First-principles data

At the PET-MAD-S 1.6+D3(BJ) (machine-learned potential) level, In2GaAl3N6 (Cm) shows a bulk modulus K of 186 GPa.
At the GGA-PBEsol level, Al3P2Sb (P3m1, trigonal) shows a bulk modulus K of 71 GPa.
At the GGA-PBE level, PtAl2 (Fm-3m) (on the lattice of PtIn2) shows a bulk modulus K of 27 GPa.
According to PET-OMat-S (machine-learned potential), β-tin nitride has a bulk modulus K of 110 GPa. In experiments on Sn3N4 (γ, spinel, Fd-3m), the bulk modulus is 149 GPa (equation of state).
According to PET-OMAD-S (machine-learned potential), rock-salt cadmium telluride has a bulk modulus K of 49 GPa. In the lab, it shows a bulk modulus of 68.7 GPa (6-coordinate, high-pressure phase).
According to PET-MAD-S 1.6 (machine-learned potential), Mg3SeTe2 (Imm2, orthorhombic) has a bulk modulus K of 39 GPa.
According to PBE+D3, 4H-silicon carbide (P63mc symmetry prior to optimization) has a bulk modulus K of 218 GPa. In the lab, it shows a bulk modulus of 220 GPa (4H, 300 K).
At the SevenNet-l3i5 (machine-learned potential) level, Cr3NiPb4 (P-3m1, trigonal) shows a bulk modulus K of 57 GPa.
According to PET-MAD-S 1.6 (machine-learned potential), B2NP (R3m) has a bulk modulus K of 226 GPa.
At the SevenNet-l3i5 (machine-learned potential) level, Ga4AsBi3 (Amm2, orthorhombic) shows a bulk modulus K of 34 GPa.
At the SevenNet-l3i5 (machine-learned potential) level, HfZr2N3 (P-3m1, trigonal) shows a bulk modulus K of 247 GPa.
According to PET-OMAD-S (machine-learned potential), W2VGe2Si4 (C2/m, monoclinic) has a bulk modulus K of 192 GPa.
According to PET-OMat-S (machine-learned potential), IrNi3Ge2Si2 (Pm, monoclinic) has a bulk modulus K of 158 GPa.
At the CHGNet 0.3.0 (machine-learned potential) level, lead metastannate (PbSnO3) (Pm-3m, cubic) (under 20 GPa) shows a bulk modulus K of 244 GPa.
According to r²SCAN, diamond cubic Si (Fd-3m) has a bulk modulus K of 98 GPa. In experiments on it, the bulk modulus is 97.9 GPa (diamond anvil XRD).
According to LDA, cubic SnTiO3 has a bulk modulus K of 205 GPa. In experiments on SnTiO3 (R-3), the bulk modulus is 23 GPa (synchrotron powder diffraction in a diamond anvil cell to 19 GPa).